DFT results

Zn2TiON2 (Cmc21) was studied in TASK, where its calculated Eg,dir^TASK − Eg,fund^TASK equals 0.00 eV.
LiSbO3 (R3c) was studied in r²SCAN, where its lattice thermal conductivity along the a axis at 300 K from the Boltzmann transport equation with r2SCAN equals 15.62 W/mK, its phonon thermal conductivity along b at 300 K from r²SCAN Boltzmann transport calculations equals 15.62 W/mK, its c-axis lattice thermal conductivity at 300 K from the Boltzmann transport equation with r2SCAN equals 22.45 W/mK, its r2SCAN BTE mean free path Λ50 at 50% thermal conductivity accumulation at 300 K equals 50.8 nm, its κL (avg., isotopically pure, 300 K, r2SCAN-BTE) equals 18.11 W/mK and its four-phonon scattering fraction for heat-carrying modes at 300 K from the Boltzmann transport equation with r2SCAN equals 8.0 %.
Sr3MgZn3 (Cmcm) was studied in r²SCAN, where its largest local moment equals 0.03 Bohr magnetons, its magnetization equals 0.02 T and its absolute value of the spin polarization at EF equals 0.00 %.
Within r²SCAN, Cs2In7Sb (P-4m2) is found to have an elastic shear modulus of 12 GPa and a tensile modulus of 31 GPa.
The (21-32) surface of Ba3AsP2 (P-62m) was studied in r²SCAN+rVV10 (remark: may be polar), where its E_surf equals 0.75 J/m^2.
Ta3Nb2 (I4/mmm) was studied in r²SCAN, where its magnetization M equals 0.00 μB/atom.
Within HSE06 with independent particles, at long wavelengths, cubic BaTiO3 (Pm-3m) is found to have a zero-frequency IPA birefringence from the HSE06 band structure of 0.000 and a long-wavelength refractive index (HSE06-IPA) of 2.23. As measured, it has a refractive index of 2.43 (cubic perovskite, visible light, above 120 C). As measured, BaTiO3 (P4mm) has a size of the birefringence of 0.056 (single crystal, at 546 nm, 298 K).
Within r²SCAN, Mg3ZnSe4 (P-43m) is found to have a crystal density of 3.71 g/cm³, a decomposition energy ΔEd (compound minus competing phases) of 16 meV per atom and a cohesion energy of 3.39 eV/atom.
Ca2GeSe2S2 (Ama2) was studied in r²SCAN+rVV10, where its magnetization M equals 0.00 μB/atom.
Ba3Nb2O8 (R-3) was studied in r²SCAN, where its bulk modulus K equals 73 GPa.
Within r²SCAN+U, kosmochlor (NaCrSi2O6) is found to have a mean atomic volume of 10.5 A^3/atom. Experimentally, NaCrSi2O6 (C2/c) has a volume of 10.46 Å³/atom (diffraction).
Within harmonic phonons (r²SCAN+U, with PBEsol's Born charges), Gd3CuO6 (P-1) is found to have a lowest ω_opt(Γ) (r2SCAN+U, < 0 if imaginary) of 53 1/cm, an ω_max(Γ) (r2SCAN+U, no LO-TO splitting) of 639 1/cm, a wavenumber of the softest cell-doubling mode from r²SCAN+U (negative when imaginary) of 45 1/cm, a largest imaginary phonon frequency (r2SCAN+U, reported as negative, 0 if none) of 0 1/cm, a maximum phonon frequency (r2SCAN+U) of 651 1/cm and an average vibrational frequency from r2SCAN with a Hubbard U correction of 312 1/cm.
a Bi5Fe2O12(1 0 0) slab (C2/m) was studied in r²SCAN, where its E_surf equals 0.40 J/m^2.
The (221) surface of Nb3Pd (Pm-3n) was studied in r²SCAN, where its E_surf equals 2.51 J/m^2.
ZnGa2O4 (Fd-3m) (temperature: 300) was studied in Boltzmann equation in PET-OMat, on a structure that the potential relaxed and DFT didn't, where its average κL at 300 K (MLIP, BTE) equals 18.51 W/mK, its κL along the highest-κL direction (BTE, MLIP, 300 K) equals 18.51 W/mK, its LTC in the most thermally resistive direction at 300 K from the phonon Boltzmann equation with MLIP force constants equals 18.51 W/mK, its max-to-min anisotropy ratio of the phonon thermal conductivity at 300 K from BTE calculations with a machine-learned force field equals 1.00, its mean phonon thermal conductivity κph at 300 K for isotopically pure material (Boltzmann transport, machine-learned force field) equals 18.76 W/mK and its MLIP-BTE average phonon linewidth normalized by frequency at 300 K equals 1.74 %. When it is measured, the thermal conductivity is 22.9 W/(m K) (single crystal, 295 K, 2-omega method).
G-phase Ta6Co16Ge7 was studied in r²SCAN+DMFT at 600 K with a fixed double counting, paramagnetic, with an assumed rate for phonons (remark: with mostly assumed scattering), where its DMFT resistivity at 600 K equals 207 μΩ cm and its paramagnetic DMFT Seebeck coefficient at 600 K equals -12 μV K⁻¹.
BeCdSi2As4 (I-4) was studied in HSE06, where its calculated band gap equals 1.81 eV.
Within HSE06, HoGaO3 (Pnma) (remark: 4f levels left out) is found to have a calculated direct band gap of 5.92 eV.
Within HSE06, Mg2GeO4 (P-3m1) is found to have a κL along the highest-κL direction (BTE, HSE06, 300 K) of 8.73 W/mK.
Within HSE06, SiSe (P21/c) is found to have a calculated direct band gap of 1.00 eV.
Within r²SCAN, rock-salt YAs (Fm-3m) is found to have a crystal density of 5.51 g/cm³, a decomposition energy ΔEd (compound minus competing phases) of -293 meV per atom, a cohesion energy of 5.32 eV/atom and a DOS at the Fermi level of 0.08 per eV per atom. In experiments on YAs (Fm-3m), the density is 5.59 g/cm³ (cubic) and the cohesive energy is 1043 kJ/mol, or 5.405 eV per atom (heats of formation).
Within HSE06, Al8As7P (F-43m) is found to have a calculated band gap of 2.02 eV.
Within r²SCAN, a Gd2Te3(0 1 3) slab (Pnma) is found to have an E_surf of 0.46 J/m^2.
CaRh6Si3As (P-6m2) was studied in r²SCAN, where its elastic shear modulus equals 87 GPa and its tensile modulus equals 228 GPa.